1. ordered Ta2.5Nb1.5Pt (space group Amm2): r2SCAN+D3(BJ) cell volume per atom 17.2 Å³/atom
2. Cd3SSeTe (space group Cm): DFT-PBEsol cell volume per atom 28.7 Å³/atom
3. LaHgS2 (space group Pmma): DFT-HSE06 cell volume per atom 25.3 Å³/atom
4. Ti2PtPdGa2 (space group P-6m2), at 12 gigapascals: MACE-MPA-0 (machine-learned potential) cell volume per atom 14.3 Å³/atom
5. Cd3In3P3Se2S (space group Cm), at 0.5 GPa: DFT-PBEsol cell volume per atom 25.9 Å³/atom
6. Fe3Ni3Zn2C2 (space group Fmmm): r2SCAN+rVV10 cell volume per atom 10.7 Å³/atom
7. NaCu2PSe4 (space group I-42m): vdW-DF-cx cell volume per atom 22.4 Å³/atom
8. PtNiS4 (space group C2/m): optB88-vdW cell volume per atom 17.4 Å³/atom
9. AlBSb2 (space group P-4m2): DFT-PBEsol cell volume per atom 23.0 Å³/atom
10. K2ZrWO6 (space group Fm-3m): MS-B86bl cell volume per atom 13.4 Å³/atom
11. ordered Ga0.5Al0.5P0.75Sb0.25 (space group C2): SG4 cell volume per atom 22.0 Å³/atom
12. ordered Mg0.75Zn0.25S (space group R-3m): DFT-PBEsol cell volume per atom 17.0 Å³/atom
13. HgGaBr4 (space group P-1), at 6 gigapascals: rVV10 cell volume per atom 25.7 Å³/atom
14. SnS (space group Cmc2_1), at 2 gigapascals: rev-vdW-DF2 cell volume per atom 23.3 Å³/atom [lab value: SnS (Pnma) at ambient pressure: volume 24.19 Å³/atom (diffraction)]
15. Ca3AlO (space group Pm-3m), -1% uniaxial strain along [110]: DFT-r2SCAN (remark: doubtful: the k-mesh, or the interpolation on it, may be too coarse) cell volume per atom 22.3 Å³/atom
16. Sr2CN2Cl2 (space group C2/m): DFT-PBEsol cell volume per atom 20.7 Å³/atom [lab value: volume 20.98 Å³/atom (diffraction)]